Simulation summary

At the PBEsol level, AlGa3N4 (Amm2, No. 38) (-1% uniaxial strain along [010]) shows a volume of 11.1 Å3/atom.
At the LDA level, ReMoS4 (P-6m2, No. 187) shows a volume of 16.6 Å3/atom.
At the CHGNet 0.3.0 (machine-learned potential) level, WHfO5 (Pm, No. 6) (-3% biaxial strain in the (100) plane) shows a volume of 13.6 Å3/atom.
According to PBEsol, dinickel germanide (Ni2Ge) (P63/mmc, No. 194) (at 15 GPa) has a volume of 10.7 Å3/atom.
At the r2SCAN+D3(BJ) level, NaInPCl (P2/m) (at 3 GPa) shows a volume of 21.2 Å3/atom.
At the MS2 level, zinc-blende BP (F-43m) shows a volume of 11.6 Å3/atom. Measurements on it find a volume of 11.68 Å³/atom (diffraction).
According to PET-OMat-S (machine-learned potential), NiPdPtRu (Pmmm, No. 47) has a volume of 13.9 Å3/atom.
At the PBE level, SnTiPb2O6 (P4/mmm, No. 123) shows a volume of 13.2 Å3/atom.